formula  space group  system  theory  remark  result  experiment
AlIn2N3  Imm2  -3.6% [001] uniaxial strain  DFT-PBE  without LO-TO splitting  highest phonon wavenumber at q = 0 (without LO–TO splitting) 660 cm^-1  -
Ti6CN5  C2/m  +3% biaxial strain in the (001) plane  DFT-PBE  -  volume 10.1 Å³ per atom  -
EuZnSe2  R-3m  -  DFT-PBE  -  ρ 6.443 g cm⁻³; average nearest-neighbour interatomic distance 2.834 angstrom; cell length a 4.108 angstrom; lattice parameter c 19.85 angstrom; average nearest-neighbor distance at the 6-coordinate Se site 2.898 angstrom  -
Pd6GeSi2  P-6  -  PET-MAD-S 1.6 (machine-learned potential)  -  elastic stiffness c44 71.82 GPa; polycrystalline Poisson's ratio ν (Hill average) 0.383; polycrystalline P-wave velocity 4.730 km s⁻¹; polycrystalline transverse sound velocity 2.058 km s⁻¹; Debye temperature Θ_D from the average sound velocity 284.2 K  -
PbSnSi14  P-42m  constrained to the SnGeSi14 lattice  PET-OMat-S (machine-learned potential)  -  min. optical phonon freq. at Γ (imag. as negative) 61.46 cm^-1  -
ordered In0.5Al0.5P0.5As0.5  R3m  -1% isotropic strain within the (10-10) plane  GFN1-xTB (tight binding)  -  energy relative to the unstrained structure 0.645 meV atom⁻¹; mean in-plane stress (negative in compression) -0.569 GPa  -
CaCu5-type LaCo5  P6/mmm  -  LAK  -  volume 15.9 Å³ per atom  volume = 14.96 Å³/atom (diffraction)
LaScO3  P3m1  -  DFT-PBE  -  CBM effective mass 1.04 m₀  -
Ti3CN2  P-3m1  +0.5% isotropic strain within the (0001) plane  CHGNet 0.3.0 (machine-learned potential)  -  volume 9.8 Å³ per atom  -
AlB2-type NbB2  P6/mmm  +2% uniaxial strain along [0001]  SevenNet-l3i5 (machine-learned potential)  -  min. optical phonon freq. at Γ (imag. as negative) 300.1 cm^-1  -
ZrAl2SrO6  P4/mmm  -  rigid-ion Morse (force field)  -  shear modulus (VRH average) 86.72 GPa; VRH Young's modulus 228.2 GPa; elastic stiffness c11 263.4 GPa; elastic stiffness c12 212.3 GPa; elastic stiffness c13 142.0 GPa; elastic stiffness c33 336.2 GPa  -
HfZrO4  P-4m2  -  DFT-PBEsol  -  volume 11.0 Å³ per atom  -
Sn2SiGe3  Cm  +1% [010] uniaxial strain  DFT (LDA)  -  electronic density of states near the Fermi level (within about 0.4 eV) 0.104 states/eV per atom  -
Li3Bi  P63/mmc  -2.4% uniaxial strain along [0001], other dimensions held  PBE+D3  -  calculated smallest valence-to-conduction band gap at the same k-point 1.031 eV  -
Ge9Si5  R3m  -1.6% isotropic strain within the (0001) plane  Tersoff (force field)  -  volume 21.1 Å³ per atom  -
SbAgSn2In2  P-6m2  -  DFT-PBE  -  E_f 0.10 eV/atom  -